DFT results

compound & symmetry & system & lab value & functional & remark & result \\
\hline
orthorhombic Sr$_{2}$CaWN$_{4}$ & #31 & - & - & HISS & - & theoretical largest energy gap near the Fermi level 3.602 eV; theoretical E$_{gap}$ (HOMO-LUMO) 3.602 eV \\
triclinic RuSi$_{4}$P$_{4}$ & #1 & point defect Te$_\text{P}$ (site 4 of 4), substituted fraction x = 1/24 & undoped RuSi4P4 (P1): optical gap 1.9 eV (at an unstated temperature, by diffuse reflectance) & HSE & - & theoretical largest energy gap near the Fermi level 1.821 eV; theoretical E$_{gap}$ (HOMO-LUMO) 0.000 eV \\
monoclinic K$_{2}$H$_{2}$VOF$_{5}$ & #15 & point defect v$_\text{V}^{×}$, 44 atoms per supercell & - & CAM-B3LYP & - & theoretical largest energy gap near the Fermi level 6.786 eV; theoretical E$_{gap}$ (HOMO-LUMO) 6.786 eV; net spin magnetisation per cell 3 μ_B; largest on-site spin moment 0.985 μ_B \\
Sr$_{2}$ZnO$_{2}$I$_{2}$ & - & point defect Cl$_\text{O}$ in a sheet, substituted fraction x = 1/8 & - & HSE & - & theoretical largest energy gap near the Fermi level 2.908 eV; theoretical E$_{gap}$ (HOMO-LUMO) 0.000 eV \\
rhombohedral Ag$_{3}$NO$_{3}$Se & #161 & point defect I$_\text{Se}$, substituted fraction x = 1/4 & - & HSE & - & theoretical largest energy gap near the Fermi level 1.556 eV; theoretical E$_{gap}$ (HOMO-LUMO) 0.000 eV \\
keatite (silicon(IV) oxide) & - & - & SiO2 (quartz, P3121): band gap 9.0 eV (approximate) & PBEsol+D3(BJ) & - & theoretical largest energy gap near the Fermi level 5.738 eV; theoretical E$_{gap}$ (HOMO-LUMO) 5.738 eV \\
monoclinic YAgSnTe$_{3}$ & #11 & point defect V$_\text{Ag}^{×}$, 24 atoms per supercell & - & BLYP & - & theoretical largest energy gap near the Fermi level 1.017 eV; theoretical E$_{gap}$ (HOMO-LUMO) 0.000 eV \\
BaZrWN4 & P21/m & neutral W-on-Zr antisite, 28-atom cell & - & HSE & - & theoretical largest energy gap near the Fermi level 1.627 eV; theoretical E$_{gap}$ (HOMO-LUMO) 1.144 eV \\
orthorhombic AgHS & #39 & point defect Se$_\text{S}$, substituted fraction x = 1/8 & - & r2SCAN+D3(BJ) & doubtful: it relaxed to a cell whose proportions differ from the given one's by over 8% & theoretical largest energy gap near the Fermi level 2.191 eV; theoretical E$_{gap}$ (HOMO-LUMO) 2.191 eV \\
cubic Hg$_{3}$Se$_{2}$Cl$_{2}$ & #199 & - & band gap 3.2 eV (diffuse reflectance) & HSE & - & theoretical largest energy gap near the Fermi level 2.906 eV; theoretical E$_{gap}$ (HOMO-LUMO) 2.906 eV \\
cubic strontium titanium trioxide & #221 & - & band gap 3.2 eV (cubic perovskite) & HISS & - & theoretical largest energy gap near the Fermi level 4.048 eV; theoretical E$_{gap}$ (HOMO-LUMO) 4.048 eV \\
titanite-type CaGe$_{2}$O$_{5}$ & #15 & point defect As$_\text{Ge}$ (6-fold site), 12.5% As-doped & - & HSE & - & theoretical largest energy gap near the Fermi level 3.170 eV; theoretical E$_{gap}$ (HOMO-LUMO) 0.000 eV \\
orthorhombic AlBN$_{2}$ & #21 & point defect O$_\text{N}$ (next to 4 B), +3% biaxial strain in the (110) plane (cubic {100}), 1 in 16 substituted & - & LDA & - & theoretical largest energy gap near the Fermi level 2.278 eV; theoretical E$_{gap}$ (HOMO-LUMO) 0.000 eV \\
orthorhombic Sc$_{3}$InN$_{4}$ & #65 & - & - & HSE & - & theoretical largest energy gap near the Fermi level 1.784 eV; theoretical E$_{gap}$ (HOMO-LUMO) 1.784 eV \\
trigonal In$_{2}$Ga$_{2}$SSe$_{3}$ & #156 & - & - & r2SCAN+D3(BJ) & - & theoretical largest energy gap near the Fermi level 1.140 eV; theoretical E$_{gap}$ (HOMO-LUMO) 1.140 eV \\
chalcopyrite magnesium germanium diphosphide & - & point defect Be$_\text{Mg}$, substituted fraction x = 1/10 & undoped MgGeP2 (sphalerite, F-43m): band gap 2.0 eV & DD-r2SCANH & - & theoretical largest energy gap near the Fermi level 2.312 eV; theoretical E$_{gap}$ (HOMO-LUMO) 2.312 eV \\
rhombohedral Mg$_{3}$Zn$_{5}$O$_{8}$ & #160 & point defect Y$_\text{Mg}$ (site 3 of 3), substituted fraction x = 1/9 & - & r2SCAN+SOC & - & theoretical largest energy gap near the Fermi level 1.181 eV; theoretical E$_{gap}$ (HOMO-LUMO) 0.000 eV \\
fergusonite lanthanum orthoniobate & - & point defect Y$_\text{La}$, substituted fraction x = 1/4 & LaNbO4 (C2/c): optical gap 4.35 eV (from a fit that allows for excitons, at an unstated temperature, by diffuse reflectance, on a powder) & BEEF-vdW & - & theoretical largest energy gap near the Fermi level 3.792 eV; theoretical E$_{gap}$ (HOMO-LUMO) 3.792 eV \\
ilmenite magnesium titanium trioxide & - & point defect As$_\text{O}$, substituted fraction x = 1/24 & undoped MgTiO3 (geikielite, R-3): band gap 3.7 eV & r2SCANh & - & theoretical largest energy gap near the Fermi level 1.896 eV; theoretical E$_{gap}$ (HOMO-LUMO) 1.896 eV; net spin magnetisation per cell 1 μ_B; largest on-site spin moment 0.413 μ_B \\
rhombohedral RbCrSe$_{2}$ & #166 & point defect Li$_\text{i}^{×}$, 28 atoms per supercell & - & DD-PBE0 & - & theoretical largest energy gap near the Fermi level 1.106 eV; net spin magnetisation per cell 22 μ_B; largest on-site spin moment 3.311 μ_B \\
half-Heusler TiIrAs & #216 & point defect P$_\text{As}$, substituted fraction x = 1/16 & - & evGW0@r2SCAN & - & theoretical largest energy gap near the Fermi level 0.918 eV; theoretical E$_{gap}$ (HOMO-LUMO) 0.918 eV \\
Pb7S3Se4 & Cm & neutral Se-on-S antisite (site 2 of 3), 42-atom cell & - & GW (G₀W₀@r2SCAN) & - & theoretical largest energy gap near the Fermi level 0.703 eV; theoretical E$_{gap}$ (HOMO-LUMO) 0.703 eV \\
V2CdCl6 & C2/m & - & - & DD-r2SCANH & not the ground state & theoretical largest energy gap near the Fermi level 4.601 eV; theoretical E$_{gap}$ (HOMO-LUMO) 4.601 eV; largest on-site spin moment 2.695 μ_B \\
rhombohedral NiO (nickelous oxide) & #166 & - & band gap 3.5 eV (4 K, optical reflectivity) & PBEsol+SOC & - & theoretical largest energy gap near the Fermi level 0.693 eV; theoretical E$_{gap}$ (HOMO-LUMO) 0.693 eV \\
orthorhombic ZnSiO$_{3}$ (zinc metasilicate) & #72 & point defect Sn$_\text{Si}$, substituted fraction x = 1/8 & - & HSE & - & theoretical largest energy gap near the Fermi level 4.847 eV; theoretical E$_{gap}$ (HOMO-LUMO) 4.847 eV \\
rhombohedral Mg$_{2}$ScNbO$_{6}$ & #146 & point defect P$_\text{O}$ (site 1 of 2), substituted fraction x = 1/24 & - & DD-r2SCANH & - & theoretical largest energy gap near the Fermi level 2.900 eV; theoretical E$_{gap}$ (HOMO-LUMO) 2.900 eV; net spin magnetisation per cell 1 μ_B; largest on-site spin moment 0.460 μ_B \\
wurtzite-derived Mg$_{2}$PN$_{3}$ & - & point defect As$_\text{P}$, 25% As-doped & undoped Mg2PN3 (Cmc21): band gap 5.3 eV (powder, N K-edge X-ray emission and absorption spectroscopy) & DD-r2SCANH & - & theoretical largest energy gap near the Fermi level 5.898 eV; theoretical E$_{gap}$ (HOMO-LUMO) 5.898 eV \\
tetragonal RbKMg$_{2}$H$_{6}$ & #123 & point defect V$_\text{K}^{×}$, 40 atoms per supercell & - & HSE & - & theoretical largest energy gap near the Fermi level 3.308 eV; theoretical E$_{gap}$ (HOMO-LUMO) 0.000 eV \\
triclinic CdGa$_{2}$Se$_{2}$Te$_{2}$ & #1 & point defect Pb$_\text{Ga}$ (site 1 of 2), 10% Pb-doped & - & HSE & - & theoretical largest energy gap near the Fermi level 0.841 eV; theoretical E$_{gap}$ (HOMO-LUMO) 0.684 eV; net spin magnetisation per cell 1 μ_B; largest on-site spin moment 0.150 μ_B \\
orthorhombic Hg$_{3}$ZnTe$_{4}$ & #38 & point defect V$_\text{Te}^{×}$ (next to 4 Hg), 32 atoms per supercell & - & HSE12s & - & theoretical largest energy gap near the Fermi level 1.135 eV; theoretical E$_{gap}$ (HOMO-LUMO) 1.135 eV \\
hexagonal YAlCO & #186 & point defect Si$_\text{C}$, substituted fraction x = 1/8 & - & evGW0@r2SCAN & - & theoretical largest energy gap near the Fermi level 1.667 eV; theoretical E$_{gap}$ (HOMO-LUMO) 1.667 eV \\
orthorhombic Si$_{7}$GeSn$_{6}$ & #44 & - & - & HSE & - & theoretical largest energy gap near the Fermi level 0.344 eV; theoretical E$_{gap}$ (HOMO-LUMO) 0.344 eV \\